Simulation summary

1. ZnLiCsTe2 (P3m1): PBEsol stiffness matrix element C13 13.59 GPa, stiffness matrix element C33 52.93 GPa, stiffness matrix element C44 15.91 GPa, ν (Hill average) 0.261, longitudinal wave velocity of the polycrystalline aggregate 3.028 km s⁻¹, vt (polycrystal) 1.722 km s⁻¹
2. silver zinc phosphate (I-4), -1.6% (001) biaxial strain: r2SCAN+D3(BJ) lowest optical-branch frequency at the BZ center (negative for an imaginary mode) 82.14 1/cm, average ε∞ 2.914, long-wavelength index of refraction (isotropic average) 1.707, optical birefringence (extraordinary minus ordinary) -0.001
3. Al2Ga4BSb7 (R3m): PBEsol formation enthalpy 0.03 eV per atom
4. HInO2 (R3m): PBEsol mean atomic volume 10.8 A^3/atom; vs observed: HInO2 (Pmn21): volume = 9.80 Å³/atom (diffraction)